Computed values

| Formula | Symmetry | Case | Theory | Remark | Result | lab value |
|---|---|---|---|---|---|---|
| PuB₂C | R3̄m, rhombohedral | - | HSE06 | - | calculated VBM–CBM gap 0.00 eV | band gap = 0 eV (a metal, no gap) |
| CuCaOSe | P4/nmm, tetragonal | using the CaCuOTe cell parameters | PBEsol+D3(BJ) | doubtful | average DOS within approximately ±0.2 eV of the Fermi level 0.901 states/eV per atom | - |
| intermetallic CaCu₄In₂Sn | R3̄m, rhombohedral | - | HSE06 | - | calculated VBM–CBM gap 0.00 eV | - |
| beryllium gold fluoride BeAu₂F₄ | I4̄2m, tetragonal | - | TASK | - | me* 0.67 m₀ | - |
| ordered Mg₀.₂Cd₀.₄Hg₀.₄Te | I4̄m2, tetragonal | - | HSE06 | - | a 4.632 angstrom; c-axis length 32.65 angstrom; volumetric mass density 6.110 g/cm3; average nearest-neighbor distance ⟨dNN⟩ 2.828 angstrom; minimum distance from Te to its nearest neighbors 2.800 angstrom; maximum first-shell bond length around tellurium 2.845 angstrom | - |
| Sb₃AsS₃ | R3̄m, rhombohedral | -0.75% isotropic strain within the (0001) plane | r2SCAN+D3(BJ) | - | average DOS within approximately ±0.4 eV of the Fermi level 0.101 states/eV per atom; E_strain 0.924 meV/atom; average in-plane stress (tensile positive) -0.758 GPa | - |
| C₁₀H₁₆N₄O₄ | P2₁/c, monoclinic | P = 2 GPa | HSE06+D3(BJ) | without LO-TO splitting | top zone-centre optical mode 3284 cm-1 | - |
| zirconium iron boride ZrFe₂B₄ | Immm, orthorhombic | - | SevenNet-0 (machine-learned potential) | - | bulk modulus B0 235 GPa | - |
| intermetallic CoPt₇ | I4/mmm, tetragonal | - | SOGGA | - | magnetization M 0.44 μB/atom | - |
| intermetallic U₂Pt₂Sn | P4/mbm, tetragonal | - | HSE06 | - | magnetization M 0.88 μB/atom | - |
| PtLaGe₂Si | I4mm, tetragonal | - | r²SCAN | - | bulk modulus B0 111 GPa | - |
| RbPbBi | P63mc | - | PBEsol | doubtful | mean electronic dielectric constant ε∞ 18.48; long-wavelength refractive index n∞ averaged over polarisation directions 4.299 | - |
| palladium aluminum chloride PdAlCl₆ | P1̄, triclinic | - | GAM | doubtful: the average over energy may be far from the value at the Fermi level itself, and can even change the other way | average DOS within approximately ±0.2 eV of the Fermi level 0.654 states/eV per atom | - |
| SbGaO₂Se | P4mm, tetragonal | +1.5% isotropic strain within the (001) plane | HSE06 | - | calculated lowest direct bandgap 2.389 eV; median of the energy distribution of optical transitions 5.513 eV; E_strain 5.394 meV/atom; average in-plane stress (tensile positive) 3.571 GPa | - |
| Heusler AlRu₂Ti | Fm3̄m, cubic | - | LDA | - | ΔHf -0.77 eV atom⁻¹ | - |
| C₆H₅NO₃ | P2₁/m, monoclinic | P = 1 GPa | r2SCAN+D3(BJ)-ATM | - | directionally averaged hole effective mass (harmonic mean) 2.241 m₀ | - |
| zirconium vanadium telluride ZrV₂Te₄ | C2/m, monoclinic | - | LDA | - | average DOS within approximately ±0.2 eV of the Fermi level 0.881 states/eV per atom; largest local magnetic moment (spin contribution) 1.347 μB | - |
| gallium tantalum oxide GaTaO₄ | Cmmm, orthorhombic | - | LDA | - | calculated lowest direct bandgap 1.966 eV | - |
| lanthanum yttrium silver oxide La₂YAg₃O₆ | C2/m, monoclinic | - | PBEsol | doubtful | directionally averaged hole effective mass (harmonic mean) 2.666 m₀ | - |
| intermetallic V₈W | I4/mmm, tetragonal | - | PET-OMAD-S (machine-learned potential) | - | ΔHf -0.02 eV atom⁻¹ | - |
| C₁₂H₈N₂Te₄ | P1̄, triclinic | - | r2SCAN+D3(BJ) | - | maximum first-shell bond length around tellurium 2.065 angstrom | - |
| A15 V3Si | Pm-3n | +0.75% shear strain between [110] and [001] | r²SCAN | - | calculated VBM–CBM gap 0.00 eV | unstrained V3Si (Pm-3n): band gap = 0 eV (a metal, no gap) |
| Rb₃SbO₄ | Imm2, orthorhombic | using the Cs₃SbO₄ cell parameters | PBEsol+D3 | - | calculated VBM–CBM gap 2.34 eV | - |
| C38-type AlMnGe | - | - | optB88-vdW | - | magnetization M 0.58 μB/atom | net moment = 0.567 μB/atom (extrapolated to 0 K, by magnetisation measurements, on a single crystal) |